Computed values

## C₁₅H₃₀InN₃O₃S₃ [P-1]
HSE06+D3 results
remark: doubtful: the cell isn't fully relaxed
calculated direct band gap: 5.002 eV
harmonic average of the effective mass of holes over crystal directions: 4.780 m_0

## stannite CdCu₂SiTe₄, biaxial ε∥ = -2.4%, (110) plane
LDA results
calculated direct band gap: 0.284 eV

## SnCuLa₃Se₇ [P6₃], (0001) biaxial strain, ε∥ = +2%, ε⊥ = 0
HSE06 results
calculated direct band gap: 2.407 eV

## BaPb2Te3 [P-3m1], +1% biaxial strain in the (0001) plane, other dimensions held
GW (G0W0@HSE06) results
calculated direct band gap: 1.967 eV
median of the energy distribution of optical transitions: 3.566 eV

## PdS2Br6 [P-1], at 4 GPa
B1WC results
calculated direct band gap: 1.933 eV

## Lu2Si2O7 [C2/m], at 3 GPa
r2SCAN0 results
calculated direct band gap: 7.633 eV
experiment: Lu2Si2O7 (C2/m) at ambient pressure: optical gap = 7.15 eV (10 K, exciton peak in synchrotron VUV luminescence excitation)

## SnMgSi₂O₇ [C2]
mBJ results
calculated direct band gap: 5.592 eV

## chalcopyrite AgGaS2 [I-42d]
r2SCANh results
calculated direct band gap: 2.192 eV
experiment: band gap = 2.75 eV (chalcopyrite)

## Be₃MgSe₄ [P-43m]
evGW0@r2SCAN results
calculated direct band gap: 4.240 eV

## OCl₂ [I4₁/amd]
r2SCAN+D3(BJ) results
calculated direct band gap: 1.433 eV

## AsOF [P21], +1% biaxial strain in the (010) plane, other dimensions held
AK13 results
calculated direct band gap: 5.379 eV

## InB₃N₄ [Amm2], biaxial ε∥ = -0.75%, (010) plane
LDA results
calculated direct band gap: 0.750 eV

## cubic perovskite NbKO₃, under uniaxial strain of +1% in the [001] direction
r²SCAN results
calculated direct band gap: 2.596 eV

## C₃₂H₃₀O₈S₂ [P-1]
HSE06+D3(BJ) results
calculated direct band gap: 1.217 eV
harmonic average of the effective mass of holes over crystal directions: 5.428 m_0

## anti-CdCl2-type Cs2O [R-3m]
GW (G0W0@PBE) results
calculated direct band gap: 2.171 eV
experiment: smallest direct gap = 2.2 eV (powder, 4.2 K, optical absorption)

## CdGaInO₄ [R3m]
WC results
calculated direct band gap: 0.606 eV